- monoclinic Ag2SiSe3 in P2_1/c: r2SCAN, Reuss's bound at 300 K r2SCAN-calculated K_Reuss at room temperature 32.9 GPa
- BaTi4O9 in Pmmn: r2SCAN, Reuss's bound at 300 K r2SCAN-calculated K_Reuss at room temperature 146.4 GPa
- Y3PbC in Pm-3m: r2SCAN, Reuss's bound at 300 K r2SCAN-calculated K_Reuss at room temperature 80.0 GPa
- CaRh2O4 in Pnma: r2SCAN, Reuss's bound at 300 K r2SCAN-calculated K_Reuss at room temperature 192.9 GPa
- tetragonal BeHg3Se4 in I-42m: r2SCAN, Reuss's bound at 300 K r2SCAN-calculated K_Reuss at room temperature 54.5 GPa
- hexagonal chromium dinitride in P6_3/mmc: r2SCAN, Reuss's bound at 300 K r2SCAN-calculated K_Reuss at room temperature 314.6 GPa; vs experiment: bulk modulus = 286 GPa (in situ high-pressure X-ray diffraction)
- Y9Al5S21 in R3: r2SCAN, Reuss's bound at 300 K r2SCAN-calculated K_Reuss at room temperature 63.5 GPa
- CuInTe2 in I-42d: r2SCAN, Reuss's bound at 300 K r2SCAN-calculated K_Reuss at room temperature 47.1 GPa; vs experiment: bulk modulus = 45.4 GPa (chalcopyrite)